{"compound": "Cs2BaIrO4", "space_group": "#119", "method": "r²SCAN", "remark": "not the ground state; doubtful", "hole mass (harmonic mean over directions) [m_e]": 5.880}
{"compound": "C7H5Br2NO2", "space_group": "P-1", "system": "+2% uniaxial strain along [010]", "method": "r2SCAN+D3(BJ)", "lattice constant a [Å]": 4.233, "lattice constant b [Å]": 8.847, "lattice constant c [Å]": 11.74, "density [g/cm³]": 2.371, "mean distance to the nearest neighbour [Å]": 1.238, "shortest distance from Br to its first shell of neighbours [Å]": 1.893, "experiment": "C7H5Br2NO2 (P-1): a = 4.259, b = 8.674, c = 12.083 Å (single crystal, 293 K, single-crystal X-ray diffraction, on the paper's own axes)"}